Simulation summary

At the PBE+D3 level, chlorargyrite (silver chloride) shows a formation energy per atom of -0.48 eV atom⁻¹. Experimentally, it has a formation enthalpy of -127.1 kJ/mol, or -0.6587 eV/atom (chlorargyrite, 298.15 K).
According to r2SCAN+D3, cubic silicon pyrophosphate (Pa-3, no. 205) has a mean atomic volume of 11.1 Å3/atom. In the lab, SiP2O7 (P21/c) shows a volume of 10.88 Å³/atom (diffraction).
At the G₀W₀@r2SCAN level, orthorhombic perovskite strontium plumbate (at the r2SCAN geometry) shows a calculated minimum direct band gap of 1.57 eV. In experiments on it, the band gap is 1.76 eV (optical).
At the SCAN level, GaS9SbTb4 (Aea2, no. 41) shows a formation energy per atom of -1.78 eV atom⁻¹.
According to rVV10, 1T-hafnium ditelluride (P-3m1, no. 164) has a formation energy per atom of -0.75 eV atom⁻¹.
According to LDA, BaNd2O10Ti3 (P2_1/m, no. 11) (remark: it relaxed far from the starting structure) has an ε∞ of 5.44.
According to revPBE+D3, boron subphosphide (R-3m, no. 166) has a P-wave velocity of 13.3 km s⁻¹, a vT of 8.62 km s⁻¹ and a characteristic Debye temperature Θ of 1379 K. Experiment gives it a Debye temperature of 1160 K (boron carbide type, from elastic constants, sound velocities).
According to HSE06, NaP2S6Yb (P-1, no. 2) has a calculated Eg of 1.60 eV.
At the vdW-DF3-opt2 level, alpha-AuTi shows a formation energy per atom of -0.46 eV atom⁻¹.
According to BLYP, C6Cr23 (Fm-3m, no. 225) has a mean atomic volume of 10.5 Å3/atom. Experimentally, it has a volume of 10.41 Å³/atom (diffraction).
At the r2SCAN, corrected for spin-orbit coupling level, orthoferrite ytterbium ferrite (Pnma, no. 62) shows a formation energy per atom of -2.60 eV atom⁻¹.
According to r2SCAN0, yellow-phase CsSnI3 (Pnma) has a calculated Eg of 3.56 eV.
At the OFR2 level, inverse Heusler CoFe2Ga shows a spin moment at the Fe site of 2.57 μ_B and a spin moment at the Co site of 1.18 μ_B.
According to MS2, CaO3Pt (Cmcm, no. 63) has a formation energy per atom of -1.66 eV atom⁻¹.
At the revPBE+D3 level, CsLu7S11 (Cmce, no. 64) shows a mean atomic volume of 24.4 Å3/atom. When CsLu7S11 (Cmce) is measured, the volume is 25.13 Å³/atom (293 K, diffraction).
According to r2SCANh, perovskite potassium magnesium fluoride has an ε∞ of 2.00. When KMgF3 (Pm-3m) is measured, the electronic permittivity is 2.04 (cubic perovskite).